First-principles data

r2SCAN predicts that Mn₂NaAs₂ (space group P4/nmm, no. 129) has a largest atomic moment of 3.85 μB, a magnetisation of 0.00 T, a size of the spin polarisation at Fermi level of 0.0 % and a lead of parallel spins over the best other order of -207 meV per magnetic atom.
r2SCAN predicts that Cr₂MgLi₄H₁₂ (space group C2/m, no. 12) has a largest atomic moment of 2.09 μB and a magnetisation of 0.41 T.
r2SCAN predicts that Ni₄Ti₃ (space group P-6m2, no. 187) has a largest atomic moment of 0.23 μB, a magnetisation of 0.09 T, a size of the spin polarisation at Fermi level of 3 % and a lead of parallel spins over the best other order of 7 meV per magnetic atom.
r2SCAN predicts that Na2AgZrO4 (space group C2/m) (remark: the magnetic order is undecided) has a largest atomic moment of 0.43 μB, a magnetisation of 0.12 T and a lead of parallel spins over the best other order of 0.0 meV per magnetic atom.
r2SCAN+U gives VRb₂Cl₄F (space group P4/mmm, no. 123) a largest atomic moment of 1.56 μB, a magnetisation of 0.00 T and a lead of parallel spins over the best other order of -7 meV per magnetic atom.
r2SCAN+U gives CoAsO₄ (space group P312, no. 149) (remark: the magnetic order is undecided) a largest atomic moment of 2.72 μB, a magnetisation of 0.00 T, a size of the spin polarisation at Fermi level of 0.0 % and a lead of parallel spins over the best other order of -3 meV per magnetic atom.
r2SCAN+U gives Mn₂CsF₆ (space group Imma, no. 74) a largest atomic moment of 4.08 μB, a magnetisation of 0.70 T and a lead of parallel spins over the best other order of 9 meV per magnetic atom.
r2SCAN gives Ni₃Mg (space group I4/mmm, no. 139) a largest atomic moment of 0.74 μB, a magnetisation of 0.38 T, a size of the spin polarisation at Fermi level of 63 % and a lead of parallel spins over the best other order of 36 meV per magnetic atom.
r2SCAN gives CrN₂ (space group Fd-3m, no. 227) (remark: the magnetic order is undecided) a largest atomic moment of 0.16 μB, a magnetisation of 0.00 T, a size of the spin polarisation at Fermi level of 55 % and a lead of parallel spins over the best other order of 3.5 meV per magnetic atom.
r2SCAN+U+rVV10 predicts that ZnFeInO4 (space group P2/m) has a largest atomic moment of 3.83 μB, a magnetisation of 0.00 T and a lead of parallel spins over the best other order of -117 meV per magnetic atom.
Experiment gives FeLiO2 (tetragonal, I41/amd) an ordered moment of 4.5 μB (for Fe, 77 K). r2SCAN+U gives FeLiO₂ (space group Pnnm, no. 58) a largest atomic moment of 3.94 μB, a magnetisation of 0.00 T and a lead of parallel spins over the best other order of -200 meV per magnetic atom.
When SrCoO2.5 (Ima2) is measured, the ordered moment is 3.12 μB (for Co, give or take 0.13, the larger of two, on the octahedral site, at 10 K, by neutron diffraction, on a powder). r2SCAN+U predicts that Co₂Sr₂O₅ (space group Pmmm, no. 47) has a largest atomic moment of 2.75 μB, a magnetisation of 0.00 T and a lead of parallel spins over the best other order of -330 meV per magnetic atom.
r2SCAN predicts that TiNi2Si2 (space group I4/mmm) has a largest atomic moment of 0.12 μB, a magnetisation of 0.07 T, a size of the spin polarisation at Fermi level of 15 % and a lead of parallel spins over the best other order of 1 meV per magnetic atom.
r2SCAN gives IrNa₂Cs₂O₄ (space group C2/m, no. 12) a largest atomic moment of 1.19 μB, a magnetisation of 0.00 T and a lead of parallel spins over the best other order of -10 meV per magnetic atom.
r2SCAN predicts that Mn₃Hf₂Si (space group P6₃/mmc, no. 194) has a largest atomic moment of 2.68 μB, a magnetisation of 0.19 T, a size of the spin polarisation at Fermi level of 2 % and a lead of parallel spins over the best other order of -58 meV per magnetic atom.
r2SCAN+U gives VBiO₃ (space group P2₁/c, no. 14) a largest atomic moment of 1.54 μB, a magnetisation of 0.00 T and a lead of parallel spins over the best other order of -1 meV per magnetic atom.
r2SCAN+rVV10 predicts that CoMnS2 (space group R3m) has a largest atomic moment of 3.99 μB, a magnetisation of 0.00 T and a lead of parallel spins over the best other order of -250 meV per magnetic atom.
r2SCAN predicts that CoMn₂P₂ (space group P4₂/nmc, no. 137) has a largest atomic moment of 3.42 μB, a magnetisation of 0.00 T, a size of the spin polarisation at Fermi level of 0.0 % and a lead of parallel spins over the best other order of -54 meV per magnetic atom.
r2SCAN+rVV10 predicts that Fe₂CoSe₄ (space group I-42m, no. 121) has a largest atomic moment of 3.48 μB and a magnetisation of 0.22 T.
r2SCAN+U gives Ti₃CrO₆ (space group P1, no. 1) a largest atomic moment of 2.41 μB, a magnetisation of 0.00 T and a lead of parallel spins over the best other order of -22 meV per magnetic atom.
PBE gives Ce₃Sb (space group Pm-3m, no. 221) a largest atomic moment of 0.77 μB, a magnetisation of 0.29 T, a size of the spin polarisation at Fermi level of 38 % and a lead of parallel spins over the best other order of 21 meV per magnetic atom.
r2SCAN+U+rVV10 gives Co₁₀Ge₃O₁₆ (space group R-3m, no. 166) a largest atomic moment of 2.62 μB, a magnetisation of 0.47 T and a lead of parallel spins over the best other order of -38 meV per magnetic atom.
r2SCAN+rVV10 predicts that VCoOF₆ (space group P1, no. 1) has a largest atomic moment of 3.05 μB, a magnetisation of 0.00 T and a lead of parallel spins over the best other order of -62 meV per magnetic atom.
r2SCAN+U predicts that CrFe₂O₃F₃ (space group R-3, no. 148) (remark: the magnetic order is undecided) has a largest atomic moment of 4.02 μB, a magnetisation of 0.00 T and a lead of parallel spins over the best other order of -137 meV per magnetic atom.
PBE gives cubic double perovskite IrNiSr₂O₆ a largest atomic moment of 1.69 μB, a magnetisation of 0.47 T and a lead of parallel spins over the best other order of 30 meV per magnetic atom.
r2SCAN gives Na₂MnSO₄F₂ (space group C2/m, no. 12) a largest atomic moment of 4.11 μB, a magnetisation of 0.00 T and a lead of parallel spins over the best other order of -5 meV per magnetic atom.
r2SCAN+rVV10 gives Sn₃FeO₃N (space group Imm2, no. 44) a largest atomic moment of 2.91 μB, a magnetisation of 0.00 T and a lead of parallel spins over the best other order of -4 meV per magnetic atom.
PBE gives Fe₂O₂(OH)Cl·H₂O (space group P2₁, no. 4) a largest atomic moment of 3.27 μB, a magnetisation of 0.00 T and a lead of parallel spins over the best other order of -498 meV per magnetic atom.
HSE06 gives FeKF₄ (space group Pmm2, no. 25) a largest atomic moment of 4.05 μB, a magnetisation of 0.21 T and a lead of parallel spins over the best other order of -70.7 meV per magnetic atom.
r2SCAN gives CoIBr (space group Pna2₁, no. 33) a largest atomic moment of 2.42 μB, a magnetisation of 0.00 T and a lead of parallel spins over the best other order of -43 meV per magnetic atom.
r2SCAN predicts that GaNi₃Mg₂O₈ (space group Imm2, no. 44) has a largest atomic moment of 1.75 μB, a magnetisation of 0.09 T, a size of the spin polarisation at Fermi level of 100 % and a lead of parallel spins over the best other order of -71 meV per magnetic atom.
r2SCAN+rVV10 gives ScCsBr₃ (space group P6₃/mmc, no. 194) a largest atomic moment of 0.35 μB, a magnetisation of 0.00 T and a lead of parallel spins over the best other order of -6 meV per magnetic atom.